Calculated properties

compound; symmetry; system; functional; result; experiment
T′-Nd2CuO4; I4/mmm; -; optB88-vdW; heat of formation -2.8 eV per atom; -
Cu3Au-type CrPt3; -; -; AM05; cell volume per atom 14 Å3/atom; volume = 14.52 Å³/atom (diffraction)
MnNi; P4/mmm; -; LAK; magnetic moment per atom 2.5 Bohr magnetons per atom; -
filled skutterudite PrFe4P12; -; -; BEEF-vdW; unit-cell edge length a 7.829 Å; a = 7.812 Å (single crystal, 300 K, synchrotron X-ray azimuthal scan)
NaYTe4O10; P42/nbc; -; DFT-HSE06; calculated band-gap energy 4.5 eV; -
cubic Sc2O3; Ia-3; -; revPBE+D3; unit-cell edge length a 9.825 Å; a = 9.844 Å (bixbyite)
CrCl2; Pnnm; -; LAK; heat of formation -1.6 eV per atom; formation enthalpy = -1.36 eV/atom (standard enthalpy)
Be; P63/mmc; -; revTPSS; bulk modulus K 123 GPa; bulk modulus = 114.74 GPa (298 K)
Bi2ZnB2O7; Pba2; at the r2SCAN geometry; PBE0; calculated Eg^dir 4.67 eV; -
B1 SrO; -; -; r²SCAN0; calculated Eg^dir 5.93 eV; smallest direct gap = 5.79 eV (NaCl type, single crystal, 2 K, direct gap at X point)
L21 Ni2ZrAl; -; -; HSEsol; heat of formation -0.7 eV per atom; -
VAu2; Cmcm; -; DFT-r2SCAN; heat of formation -0.2 eV per atom; -